First-principles data

| Formula | Symmetry | System | Functional | Computed minimum direct band gap [eV] | lab value |
|---|---|---|---|---|---|
| Cd$_{2}$Zn$_{2}$LaNaP$_{4}$ | Pm, No. 6 | +3% uniaxial strain along [010] | HSE06@PBE | 1.108 | - |
| h-boron nitride | P6$_{3}$/mmc, No. 194 | -1.5% biaxial strain in the (0001) plane | rev-vdW-DF2 | 3.639 | BN (hexagonal (layered), P63/mmc): smallest direct gap 6.42 eV (film, 300 K, photocurrent excitation spectroscopy) |
| Ga$_{4}$ZnMgO$_{8}$ | F$\bar{4}$3m, No. 216 | -1.2% biaxial strain in the (110) plane | PBE | 2.788 | unstrained Ga4ZnMgO8 (alloy, Fd-3m): band gap 4.75 eV (optical absorption) |
| AlScN$_{2}$ | P4/mmm, No. 123 | +2% biaxial strain in the (110) plane | GW (G0W0 from PBE) | 1.725 | - |
| HfZrO4 | Cmmm | +1.6% uniaxial strain along [001], other dimensions held | HSE06@PBE | 5.620 | - |
| SnSiO$_{4}$ | F$\bar{4}$3m, No. 216 | - | HSE06@PBE | 4.899 | - |
| Al$_{2}$YLaO$_{6}$ | R32, No. 155 | +2% uniaxial strain along [0001], other dimensions held | r2SCAN | 5.107 | - |
| PtHfS$_{2}$Se$_{2}$ | P3m1, No. 156 | +2% uniaxial strain along [1-100] | PBE | 1.197 | - |
| TaNbSe5 | Cm | -3% uniaxial strain along [001] | AM05 | 0.624 | - |
| BaSrZrTiO6 | Pmm2 | -2.4% uniaxial strain along [001] | PBEsol | 2.312 | - |
| alpha-Ga2O3 | R-3c | - | vdW-DF-C09 | 2.452 | smallest direct gap 5.3 eV (α (corundum)) |
| GeSi$_{15}$ | Amm2, No. 38 | +0.5% biaxial strain in the (010) plane | PBEsol | 0.512 | - |